At the PBEsol level, Cs2ScInTe4 (C2) shows a hole mass (harmonic mean over directions) of 0.938 m_e, a shear modulus (Hill average) of 5.79 GPa, a Young's modulus (Hill average) of 14.91 GPa, a Poisson's ratio (Hill average) of 0.288 and a longitudinal speed of sound in a polycrystal of 2.049 km/s.

At the MGGAC level, In3BP4 (Pmm2) shows a hole mass (harmonic mean over directions) of 0.241 m_e.

At the LDA level, MgCd4SSe4 (R3m) shows a formation energy of -0.68 eV per atom.

At the SG4 level, Ta3Ir4Cu (Pmmm) shows a formation energy of -0.44 eV per atom.

At the PBEsol level, Ag8TeF6 (R-3) shows a volume of 15.4 Å³ per atom.

At the r2SCAN level, ZnSc2Zr (P4/mmm) shows a resistivity times mean free path, ρλ (in the basal plane) of 11.44 10⁻¹⁶ Ω m² and a resistivity times mean free path, ρλ (along c) of 23.55 10⁻¹⁶ Ω m².

At the r2SCAN level, rhombohedral barium titanate (R3m) shows a lattice constant a of 5.677 Å, a lattice constant c of 6.981 Å, a density of 5.962 g/cm³, a mean distance to the nearest neighbour of 2.067 Å, a shortest distance from O to its first shell of neighbours of 1.888 Å and a longest distance from O to its first shell of neighbours of 1.888 Å. As measured, it has a = 5.654, c = 6.954 Å (diffraction). As measured, BaTiO3 (P4mm) has a density of 5.9 g/cm³.

At the HSE06 level, ordered In0.5Ga0.5N (R3m) (under 4 GPa) shows a calculated smallest direct gap of 1.356 eV. Experiment gives In0.5Ga0.5N (alloy, wurtzite, P63mc) a band gap of 1.75 eV (film, 295 K, optical absorption).

According to SCAN+rVV10, Cs2CN2 (C2/m) has a formation energy of -0.64 eV per atom.

According to PBEsol+DMFT, Hf3Ru3BP2 (P-62m) has a largest lasting moment of a d shell in the paramagnet of 0.071 μB, a largest instantaneous moment of a d shell of 1.495 μB and a mass enhancement of the quasiparticles of 1.091.

According to AM05, BaSr2CaSeS3 (Pm) has a volume of 28.2 Å³ per atom.

According to PBEsol, NbVCu8 (Cmmm) has a volume of 12.1 Å³ per atom.

At the PBEsol level, Sc3NbN4 (Cmmm) shows a bulk modulus of 245 GPa.

According to PBEsol, ZrPb (Cmcm) has a lowest optical phonon at the zone centre (negative if imaginary) of 33.39 cm⁻¹.

According to HSE06, Cd3ZnSe3Te (Cm) (at 4.5 GPa) has a longest distance from Se to its first shell of neighbours of 2.621 Å and a change in volume of -7.533 %.

According to HSE06+D3(BJ), copper(I) dicyanamide (Cmcm) has an electron effective mass of 0.42 electron masses.